First-principles data

| Crystal | Space group | System | Theory | Volume [Å³ per atom] | experiment |
|---|---|---|---|---|---|
| ordered ZnSe₀.₈₇₅Te₀.₁₂₅ | R3m | +0.75% [0001] uniaxial strain | DFT (PBEsol) | 23.2 | - |
| PtNiAgCu₅ | Pmm2 | +1.5% [001] uniaxial strain | SevenNet-0 (machine-learned potential) | 13.0 | - |
| α-tin(II) sulfide | Pnma | -2.4% biaxial strain parallel to (100) | DFT-LDA | 22.2 | unstrained SnS (Pnma): volume 24.31 Å³/atom (diffraction) |
| Hf4PtSi3 | Pm | - | PET-OMat-S (machine-learned potential) | 17.9 | - |
| ordered ReS₁.₅Te₀.₅ | P3m1 | - | rVV10 | 20.2 | - |
| WVSi₄ | P4/mmm | - | DFT (PBE) | 13.3 | - |
| Si₂As₂O | Cmc2₁ | -2.25% biaxial strain parallel to (100) | DFT (PBEsol) | 19.0 | - |
| niobium(V) oxide (Nb₂O₅) | Pmmn | - | DFT (PBEsol) | 13.9 | Nb2O5 (C2/c): volume 11.91 Å³/atom (diffraction) |